When the (010) facet of PbCd2SeTe2 in Cm, #8 (11.3 Å thick layer) is calculated with HSE12s, the computed minimum vertical band gap is 2.007 eV.
When pyrite-type RuS2 is calculated with HSE06@PBE, the computed minimum vertical band gap is 1.936 eV. As measured, it has a smallest direct gap of 1.85 eV.
When the (100) facet of KTlSe2 in I4/mcm, #140 (12.0 Å thick layer) is calculated with HSE12s+SOC, the computed minimum vertical band gap is 2.174 eV.
When the (010) facet of SrCa5S6 in C2/m, #12 (18.1 Å thick layer) is calculated with HSE06, the computed minimum vertical band gap is 2.991 eV.
We ran PBEsol on the (11-20) surface of HgZn3S3Se in R3m (3.9 Å film) and found that its computed minimum vertical band gap is 2.147 eV.
When the (11-20) facet of KLiS in P6_3/mmc, #194 (6.2 Å thick layer) is calculated with HSE06, the computed minimum vertical band gap is 3.089 eV.
We ran HSE06 on the (010) facet of In2Al3P4Sb in Cm, #8 (8.2 Å thick layer) and found that its computed minimum vertical band gap is 2.034 eV.
We ran HSE06 on the (11-20) facet of BaAgP in P6_3/mmc, #194 (6.6 Å thick layer) and found that its computed minimum vertical band gap is 0.710 eV.
We ran r²SCAN on BaTiV2O8 in C2/m, #12 and found that its computed minimum vertical band gap is 2.840 eV.
When IrPTe in P213 is calculated with LDA, the computed minimum vertical band gap is 1.556 eV.
When an ultrathin sheet of PbI2 in P3m1, #156 (number of layers: 1) is calculated with HSE06, the computed minimum vertical band gap is 3.650 eV. When PbI2 (R-3m) is measured, the band gap is 2.8 eV (film, 2 layers, scanning tunnelling spectroscopy).
We ran LDA on Sr2Sc2O5 in C2/m and found that its computed minimum vertical band gap is 3.640 eV.
We ran HSE06 on the (010) facet of NaCNS in Pnma, #62 (10.0 Å thick layer) and found that its computed minimum vertical band gap is 5.151 eV.
We ran HSE06 on the (100) facet of LiMgBN2 in I-4m2, #119 (3.8 Å thick layer) and found that its computed minimum vertical band gap is 3.798 eV.
When the (010) facet of YAgSnTe3 in P2_1/m, #11 (8.5 Å thick layer) is calculated with HISS+SOC, the computed minimum vertical band gap is 1.413 eV.
When the (010) facet of Cs2CaClI3 in Immm, #71 (6.0 Å thick layer) is calculated with HSEsol, the computed minimum vertical band gap is 5.013 eV.